| Formula | Symmetry | System | Functional | Remark | Result | observed |
|---|---|---|---|---|---|---|
| ordered Ga₂SeTe₁.₅S₀.₅ | P1 | - | HSE | - | calculated electronic band gap 1.7 eV | - |
| Pt₂InSi₂ | C2/m | - | GGA-PBEsol | - | density of states N(E) averaged over approximately EF ± 0.2 eV 0.244 states/eV per atom; arithmetic mean of the Voigt and Reuss shear moduli 56.07 GPa; Young's modulus (Voigt–Reuss–Hill average) 149.7 GPa; Poisson's ratio (Hill) 0.335; longitudinal sound velocity vl (polycrystalline) 4.531 km s⁻¹; transverse elastic wave velocity in the polycrystal 2.256 km s⁻¹ | - |
| Al₅CuAg₄ | P4/mmm | at the lattice parameters of Ru₄CuAl₅ | r²SCAN | - | density of states N(E) averaged over approximately EF ± 0.2 eV 0.263 states/eV per atom | - |
| LiRbTeO₄ | I-4 | - | r²SCAN | - | me* 0.69 m0 | - |
| AuTi₃ | I4/mmm | - | EAM (force field) | doubtful: it relaxed to a cell whose proportions differ from the given one's by over 8% | average volume per atom 18 Å3/atom | AuTi3 (Pm-3m): volume = 17.83 Å³/atom (diffraction) |
| Cu₅Ag₂ | I4/mmm | - | r²SCAN | - | density of states N(E) averaged over approximately EF ± 0.2 eV 0.283 states/eV per atom | - |
| In₂Zr₄CO | P-3m1 | - | r2SCAN+SOC | - | density of states N(E) averaged over approximately EF ± 0.2 eV 0.480 states/eV per atom | - |
| CdLaLuSiO6 | R3 | - | r2SCAN+D4 | - | me* 0.47 m0 | - |
| ZnSc2Hf | P4/mmm | - | r²SCAN | - | density of states N(E) averaged over approximately EF ± 0.2 eV 0.914 states/eV per atom; average Fermi velocity 2.548 10⁵ m/s; intraband plasma frequency ωp (isotropic average) 2.945 eV; unscreened plasma energy in the basal plane 3.372 eV; Drude plasma frequency for light polarized along c 1.812 eV; directionally averaged resistivity–mean free path product 15.95 10⁻¹⁶ Ω m² | - |
| SiO₂ | I-42d | +2% [110] uniaxial strain | LDA | - | calculated minimum direct energy gap 5.636 eV | unstrained SiO2 (P42/mnm): optical gap = 8.75 eV (single crystal, 290 K, optical absorption threshold) |
| Zn₃Au₄Sc | P4/mmm | at the lattice parameters of TiAu₄Zn₃ | r²SCAN | - | calculated electronic band gap 0.0 eV | - |
| In₃AuBa₂ | Cm | - | GGA-PBEsol | - | density of states N(E) averaged over approximately EF ± 0.2 eV 0.722 states/eV per atom | - |
| Al₂In₂N₃As | P-4m2 | - | r²SCAN | - | enthalpy of formation -0.6 eV atom⁻¹ | - |
| Zn₂Ni₂LaMg | P-3m1 | - | SevenNet-0 (machine-learned potential) | - | frequency of the lowest Γ-point optical mode (negative values denote imaginary frequencies) 63.22 cm^-1 | - |
| Hf₂Si | I4/mcm | biaxial ε∥ = +1.2%, (001) plane | HSE | - | average volume per atom 19 Å3/atom | - |
| ordered Ga₀.₅Al₀.₅N | R3m | biaxial ε∥ = -1%, (0001) plane | HSE | - | calculated electronic band gap 4.1 eV | - |
| KAuO2 | Cmcm | +1.5% biaxial strain in the (001) plane | r²SCAN | - | frequency of the lowest Γ-point optical mode (negative values denote imaginary frequencies) 87.13 cm^-1; mean electronic dielectric constant ε∞ 3.418; mean long-wavelength refractive index 1.849 | - |
| In₂Al₅As₅Bi₂ | R3m | - | PET-MAD-S 1.6 (machine-learned potential) | - | K0 57 GPa | - |
| wolframite-type WMgO₄ | - | biaxial ε∥ = -1%, (001) plane | r²SCAN | - | strain energy per atom 1.896 meV/atom; direction-averaged in-plane stress σip (positive for tension) -2.830 GPa | - |
| CuCrTe₄ | P2/m | biaxial ε∥ = +1.5%, (100) plane | HSEsol | - | magnetic moment 0.5 μB/atom | - |
| GaAl₂YN₄ | Pmm2 | - | r²SCAN | - | static k value 11 | - |
| AlFeCr₂ | Pmmm | +2.4% biaxial (001) strain at constant perpendicular cell length | GGA-PBEsol | doubtful; without LO-TO splitting | ω_max(Γ) 420 cm^-1 | - |
| ordered ScCuSTe₀.₅Se₀.₅ | Cm | - | N12 | doubtful: the gap is so narrow that the bands may be inverted | harmonic average of the effective mass of holes over crystal directions 0.269 m0 | - |
| In₂CuSrGe | I4mm | - | GGA-PBEsol | - | in-plane ρλ product 15.72 10⁻¹⁶ Ω m²; Poisson's ratio (Hill) 0.258; longitudinal sound velocity vl (polycrystalline) 3.965 km s⁻¹; transverse elastic wave velocity in the polycrystal 2.265 km s⁻¹; Debye temperature from elastic constants 266.0 K | - |
| ordered SnS₀.₅SeTe₀.₅ | P3m1 | - | rVV10 | - | average volume per atom 27 Å3/atom | - |
| Al₆PAs₂Sb₃ | P3m1 | biaxial ε∥ = -0.75%, (0001) plane | r²SCAN | without LO-TO splitting | ω_max(Γ) 428 cm^-1 | - |
| Al₂GaP₃ | P3m1 | under 1 GPa | r²SCAN | without LO-TO splitting | ω_max(Γ) 458 cm^-1 | - |
| NiSiO3 | R-3 | -2.25% uniaxial strain along [0001], other dimensions held | PBEsol+U+SOC | - | magnetic moment 0.4 μB/atom | - |
| TiTe3 | P21/m | - | rVV10 | - | frequency of the lowest Γ-point optical mode (negative values denote imaginary frequencies) 27.25 cm^-1 | - |
| SnCGeSi₅ | Pmm2 | - | GFN1-xTB (tight binding) | - | frequency of the lowest Γ-point optical mode (negative values denote imaginary frequencies) 52.99 cm^-1 | - |
| Mn2CdZnO4 | I-42m | on the lattice of Mg2CdZnO4 | PBEsol+DMFT | - | largest persistent d-electron local moment in the paramagnet 4.786 μB; maximum equal-time d-shell moment 4.808 μB | - |
| CaMgO₂ | R-3m | - | DD-RSH-CAM | - | calculated minimum direct energy gap 7.769 eV | - |